{"formula": "Y2Sc3AlN6", "sg": "C2/m", "case": "under an applied pressure of 10 GPa", "xc": "MACE-MPA-0 (machine-learned potential)", "atomic volume [Å^3/atom]": 11.5}
{"formula": "Nb4Co7Cu", "sg": "P2/m", "case": "[001] axis strained uniaxially by +1.5%", "xc": "PBE", "calculated band gap [eV]": 0.00}
{"formula": "Al3Ir", "sg": "P63/mmc", "xc": "PBEsol", "calculated band gap [eV]": 0.00}
{"formula": "antifluorite K2Se", "sg": "Fm-3m", "case": "+3% biaxial strain in the (001) plane", "xc": "PBEsol", "lowest zone-center optical phonon frequency (negative if imaginary) [1/cm]": 109.2, "average high-frequency dielectric constant": 3.361, "direction-averaged n(0)": 1.833, "optical anisotropy Δn (ne − no)": -0.001}
{"formula": "molybdenum(IV) selenide", "case": "nanosheet", "xc": "r²SCAN", "calculated band gap [eV]": 1.53}
{"formula": "gray tin (elemental tin)", "measured": "volume = 34.19 Å³/atom (diffraction)", "xc": "rVV10", "atomic volume [Å^3/atom]": 37.5}
{"formula": "InAlP2", "sg": "P-4m2", "case": "(001) plane strained biaxially by +1.6%", "xc": "PW91", "lowest zone-center optical phonon frequency (negative if imaginary) [1/cm]": 102.6}
{"formula": "MoGeSi", "sg": "Pmc21", "xc": "PBEsol", "D(E) averaged from about 0.4 eV below to about 0.4 eV above EF [states/eV per atom]": 0.125}
{"formula": "γ-silver monoiodide", "measured": "AgI (P63mc): highest zone-centre phonon = 112 cm⁻¹ (nanostructure, Raman scattering)", "xc": "PBE", "remark": "without LO-TO splitting", "maximum zone-center phonon frequency (no LO-TO splitting) [1/cm]": 90}
{"formula": "PtNi4Zn5", "sg": "C2/m", "case": "[100] axis strained uniaxially by +3%", "xc": "PBE", "atomic volume [Å^3/atom]": 12.8}
{"formula": "Hf2SnO6", "sg": "P-3m1", "xc": "PBEsol", "remark": "without LO-TO splitting", "maximum zone-center phonon frequency (no LO-TO splitting) [1/cm]": 594}
{"formula": "CdSiBi2", "sg": "P-4m2", "xc": "LDA", "ΔEf [eV per atom]": 0.28}